Computed values

tetragonal Rb2Pd3F12 (P-4) by DFT (r2SCAN) -> heat of formation -1.83 eV per atom
cubic MgS2 (Pa-3), metal: Li, start: crystal by DFT (r2SCAN) -> cathodic limit vs. Li 2.27 V, first-step Li uptake capacity 606 mAh/g
cinnabar-type mercury(II) selenide by r2SCAN+D4 -> mass density 8.68 g/cm3, energy above the convex hull of competing phases -157 meV per atom; vs experimental value: HgSe (F-43m): density = 8.25 g/cm³ (300 K)
hexagonal EuCuBi (P63/mmc) by r2SCAN+rVV10 -> total magnetic moment per atom 2.34 Bohr magnetons per atom; vs experimental value: saturation moment per atom = 2.383 μB (hexagonal ZrBeSi-type, single crystal, in a saturating field, in the basal plane, 2 K, isothermal magnetisation up to 16 T)
trigonal LiSr2Mg2N3 (P3m1) by DFT (r2SCAN) -> total magnetic moment per atom 0.00 Bohr magnetons per atom
TiFeCoSb (F-43m) by DFT (r2SCAN) -> mass density 8.55 g/cm3, energy above the convex hull of competing phases 245 meV per atom, E_coh per atom 4.40 eV per atom, density of states at the Fermi level 0.21 per eV per atom
R-manganese(IV) oxide by DFT (r2SCAN) -> mass density 4.88 g/cm3, energy above the convex hull of competing phases 9 meV per atom, E_coh per atom 4.97 eV per atom; vs experimental value: density = 4.83 g/cm³ (ramsdellite, measured specific gravity); MnO2 (phase not stated): cohesive energy = 1299.1 kJ/mol, or 4.4881 eV per atom (298 K)
tetragonal ThTiO4 (I41/amd), temperature: 1200 by PET-MAD corrected by r2SCAN, by classical dynamics -> average linear CTE (300–1200 K, MD with a DFT-corrected MLIP) 4.3 ppm/K
monoclinic Mn2TeO6 (P2) by r2SCAN+U -> calculated band-gap energy 0.37 eV
pyrite-type MgTe2 (Pa-3) by HSEsol -> calculated smallest direct band-gap energy E_g,dir 1.81 eV, mass density 5.43 g/cm3, energy above the convex hull of competing phases -45 meV per atom
cubic Ir2BeSi (Fm-3m) by PBEsol, harmonic -> PBEsol frequency of the lowest zone-center optical mode (imaginary given as negative) 174 1/cm, GGA-PBEsol frequency of the top Gamma-point phonon excluding the LO shift 375 1/cm, lowest cell-doubling zone-boundary phonon frequency from PBEsol (imaginary frequencies given as negative) 84 1/cm, most negative imaginary-mode wavenumber calculated with the PBEsol functional (0 if none) 0 1/cm, highest phonon frequency calculated with PBEsol 514 1/cm, mean vibrational frequency calculated with the PBEsol functional 245 1/cm
orthorhombic Ba2ReO3N (Immm) by DFT (r2SCAN) -> volume 15.2 Å3/atom
cubic Rb2KFeF6 (Fm-3m) by DFT (r2SCAN) -> energy gap E_g of the r²SCAN calculation used as input to G₀W₀ 2.81 eV
tetragonal MnU2N2 (I4/mmm) by r2SCAN+rVV10 -> total magnetic moment per atom 0.11 Bohr magnetons per atom
UMn2Ge2 (I4/mmm) by DFT (PBE) -> site magnetic moment (max.) 2.15 Bohr magnetons, spontaneous magnetization 0.19 T, absolute spin polarisation at the Fermi level 66 %, energy by which FM order is favored over the best competing order -56 meV per magnetic atom; vs experimental value: net moment = 1.2 μB/atom (roughly, at a low temperature, by pulsed-field magnetisation, on a single crystal)
rhombohedral Zr8H9 (R32) by DFT (r2SCAN) (remark: the magnetic order is undecided) -> site magnetic moment (max.) 0.13 Bohr magnetons, spontaneous magnetization 0.07 T, absolute spin polarisation at the Fermi level 10 %
tetragonal TaVSi(111) surface (P4/nmm) by DFT (r2SCAN) -> surface energy 2.36 J/m2
anti-ThCr2Si2-type Gd2BiO2 by DFT (r2SCAN) -> heat of formation -2.87 eV per atom
orthorhombic BaMgAsH (Pmn21) by DFT (r2SCAN) -> total magnetic moment per atom 0.00 Bohr magnetons per atom
monoclinic BeClF (Cc) by DFT (r2SCAN) -> ion-clamped dielectric constant (r²SCAN) 2.17
hexagonal KClO3 (potassium chlorate(V)) (P63mc) by DFT (PBE) -> volume 23.6 Å3/atom; vs experimental value: KClO3 (P21/m): volume = 17.05 Å³/atom (diffraction)
AgMn(SO4)2 (C2/m) by r2SCAN+U -> mass density 3.83 g/cm3, density of states at the Fermi level 0.05 per eV per atom
cubic PuFe4P12 (Im-3) by DFT (r2SCAN) -> total magnetic moment per atom 0.24 Bohr magnetons per atom
cubic BaLa3Cu4O12 (Im-3) by DFT (r2SCAN) -> heat of formation -2.08 eV per atom